First-principles data

Within HSE06, NiCuTe in F-43m is found to have a density of states N(E) averaged over approximately E_F ± 0.2 eV of 0.391 states/eV per atom and a ⟨v_F⟩ of 7.984 10⁵ m/s.
Within MS0, Fe2MnPd in Cmmm, No. 65 (remark: not the ground state) is found to have a density of states N(E) averaged over approximately E_F ± 0.2 eV of 0.779 states/eV per atom, a ⟨v_F⟩ of 3.320 10⁵ m/s, a near-E_F spin polarization of -61.79 % and a largest local spin magnetic moment μ_spin of 3.735 μB.
Bi2Te3-type In2Te3 in R-3m (-2.4% uniaxial strain along [0001]) was studied in rVV10, where its average volume per atom equals 32 Å^3/atom. In the lab, unstrained In2Te3 (F-43m) shows a volume of 35.18 Å³/atom (diffraction).
Within TPSS, Ca2SnGeSe4 in P2/m is found to have an electron effective mass m* of 0.22 m0.